Ba3CaTa2O9 (P-3m1): calculated and measured properties

Lattice constant a
- measured: 5.903 Å (powder, time-of-flight neutron diffraction)
- calculated, PBEsol: 5.894 Å
- calculated, r2SCAN: 5.908 Å
- calculated, HSE06: 5.901 Å

Lattice constant c
- measured: 7.274 Å (powder, time-of-flight neutron diffraction)
- calculated, PBEsol: 7.28 Å
- calculated, HSE06: 7.297 Å
- calculated, r2SCAN: 7.298 Å

Static dielectric constant
- measured: 30 (perovskite, ceramic, at 7 GHz)
- calculated, r2SCAN+D3(BJ): 42.1
- calculated, PBEsol: 72.95
- calculated, r2SCAN: 45.14